Calculated properties

Q: What does optPBE-vdW give for TiPd$_7$ (No. 225) (at 3 GPa)?
A: The volume is 15.1 Å³ per atom.

Q: What does r²SCAN give for Ag2Cu4Pt (Imm2) (+2.4% uniaxial strain along [100])?
A: The volume is 13.8 Å³ per atom.

Q: What does GFN1-xTB (tight binding) give for tetragonal Pb4SSeTe2 (I4/mmm, #139)?
A: The volume is 27.5 Å³ per atom.

Q: What does PBEsol give for NaTiS2 (P-3m1) (at 5 GPa)?
A: The volume is 16.5 Å³ per atom.
Measurements on NaTiS2 (R-3m) at ambient pressure find a volume of 17.87 Å³/atom (diffraction).